First-principles data

rhombohedral Ge₃SnTe₄ (#166) by hybrid DFT (HSE06) => calculated minimum direct band gap 0.401 eV
moganite (O₂Si), -1.6% biaxial strain parallel to (010) by DFT-PBEsol => cell volume per atom 12.6 Å^3/atom [observed: unstrained O2Si (C2/c): volume = 12.67 Å³/atom (298 K, diffraction)]
orthorhombic Mg₄SSe₃ (#38), +3.6% biaxial strain parallel to (001) by PET-OMAD-S (machine-learned potential) => cell volume per atom 25.6 Å^3/atom
β-NaFeO2-type MgN₂Si, ε_[001] = +1.6%, uniaxial by DFT-PBEsol => average electron effective mass 0.35 m₀
cubic O₈TiZr₃ (#215), -1.2% biaxial strain parallel to (001) by DFT-PBEsol => calculated minimum direct band gap 3.436 eV
Ba3SnO4 (Pmm2) by DFT-PBEsol (remark: doubtful) => hole eff. mass (directional harmonic avg.) 0.878 m₀
orthorhombic GaKOSe (#25) by DFT (r2SCAN) => cell volume per atom 22.3 Å^3/atom
C9H9ClN2O2 (P-1) by r2SCAN+D3(BJ) => calculated VBM–CBM gap 2.65 eV